We ran DFT (r2SCAN) on K5Cu4O9 [No. 71] and found that its maximum local magnetic moment is 0.92 Bohr magnetons, its μ_0M is 0.00 T and its lowest energy among non-FM spin configurations, referenced to FM is -1 meV per magnetic atom.
We ran DFT (r2SCAN) on copper manganite [No. 91] and found that its maximum local magnetic moment is 3.75 Bohr magnetons, its μ_0M is 0.16 T and its lowest energy among non-FM spin configurations, referenced to FM is -16 meV per magnetic atom.
When VP2O7 [No. 14] is calculated with PBE+U (remark: the magnetic order is undecided), the maximum local magnetic moment is 0.82 Bohr magnetons, the μ_0M is 0.11 T and the lowest energy among non-FM spin configurations, referenced to FM is 0.0 meV per magnetic atom.
When NiZrF6 [No. 225] is calculated with r2SCAN+U, the maximum local magnetic moment is 1.77 Bohr magnetons, the μ_0M is 0.00 T and the lowest energy among non-FM spin configurations, referenced to FM is -2 meV per magnetic atom.
We ran r2SCAN+U on Na2CuFeO4 [No. 12] and found that its maximum local magnetic moment is 4.01 Bohr magnetons, its μ_0M is 0.00 T and its lowest energy among non-FM spin configurations, referenced to FM is -2.2 meV per magnetic atom.
When ScUO4 [I4/mcm] is calculated with DFT (r2SCAN) (remark: the magnetic order is undecided), the maximum local magnetic moment is 0.88 Bohr magnetons, the μ_0M is 0.16 T and the lowest energy among non-FM spin configurations, referenced to FM is 0.0 meV per magnetic atom.
When NaCrSe2 [No. 227] is calculated with DFT (r2SCAN), the maximum local magnetic moment is 3.02 Bohr magnetons, the μ_0M is 0.43 T and the lowest energy among non-FM spin configurations, referenced to FM is 26 meV per magnetic atom. Experiment gives NaCrSe2 (R-3m) an ordered moment of 2.3 μB (for Cr, neutron diffraction) and a saturation moment per atom of 0.75 μB (single crystal, in a saturating field, 2 K, SQUID magnetometry).
When CaMnGe [No. 38] is calculated with DFT (r2SCAN) (remark: the magnetic order is undecided), the maximum local magnetic moment is 3.89 Bohr magnetons, the μ_0M is 0.22 T, the absolute value of the spin polarization at E_F is 2 % and the lowest energy among non-FM spin configurations, referenced to FM is -185 meV per magnetic atom. Experiment gives CaMnGe (P4/nmm) an ordered moment of 3.8 μB (powder, for Mn, neutron diffraction).
We ran DFT (r2SCAN) on Mn3PN4 [No. 121] (remark: the magnetic order is undecided) and found that its maximum local magnetic moment is 3.52 Bohr magnetons, its μ_0M is 0.00 T, its absolute value of the spin polarization at E_F is 0.0 % and its lowest energy among non-FM spin configurations, referenced to FM is -345 meV per magnetic atom.
When CuMn2SnSe4 [I-42m] is calculated with DFT-PBE, the maximum local magnetic moment is 3.94 Bohr magnetons, the μ_0M is 0.00 T, the absolute value of the spin polarization at E_F is 0.0 % and the lowest energy among non-FM spin configurations, referenced to FM is -50 meV per magnetic atom.
We ran r2SCAN+rVV10 on copper(II) perrhenate [No. 12] and found that its maximum local magnetic moment is 0.72 Bohr magnetons, its μ_0M is 0.00 T and its lowest energy among non-FM spin configurations, referenced to FM is -1 meV per magnetic atom. In the lab, it shows a saturation moment per atom of 0.09091 μB (powder, 2 K, VSM M-H curve to 9 T).
When NiAs-type CrSe [P63/mmc] is calculated with r2SCAN+rVV10, the maximum local magnetic moment is 3.69 Bohr magnetons, the μ_0M is 1.23 T and the absolute value of the spin polarization at E_F is 100 %. Experiment gives it an ordered moment of 2.9 μB (powder, for Cr, in the basal plane, neutron diffraction).
When Cu2Ni3O5 [No. 12] is calculated with PBE+U, the maximum local magnetic moment is 1.67 Bohr magnetons, the μ_0M is 0.00 T and the lowest energy among non-FM spin configurations, referenced to FM is -13 meV per magnetic atom.
We ran DFT-PBE on CeRh2In [Fm-3m] and found that its maximum local magnetic moment is 0.30 Bohr magnetons, its μ_0M is 0.06 T, its absolute value of the spin polarization at E_F is 31 % and its lowest energy among non-FM spin configurations, referenced to FM is 1.5 meV per magnetic atom.
When stannite-type copper manganese tin sulfide is calculated with DFT (r2SCAN), the maximum local magnetic moment is 4.15 Bohr magnetons, the μ_0M is 0.00 T and the lowest energy among non-FM spin configurations, referenced to FM is -11 meV per magnetic atom. As measured, it has an ordered moment of 4.28 μB (single crystal, for Mn, 2 K, single-crystal neutron diffraction) and a saturation moment per atom of 0.5875 μB (in a saturating field, 1.4 K, vibrating-sample magnetometry).
When K4Mn3O4(OH)2 [C2] is calculated with DFT (r2SCAN), the maximum local magnetic moment is 3.91 Bohr magnetons, the μ_0M is 0.25 T and the lowest energy among non-FM spin configurations, referenced to FM is -331 meV per magnetic atom.